First-principles data

SnGeSeTe (Pmc2_1, #26), (100)-plane biaxial strain: -1% / rev-vdW-DF2 / volume per atom: 27.4 Å^3/atom
Bi2Se3 (Pnma), -2.4% biaxial strain in the (010) plane / HSE06@PBE / computed direct band gap: 1.203 eV; vs measured: unstrained Bi2Se3 (trigonal layered, R-3m): band gap = 0.2 eV (optical measurement)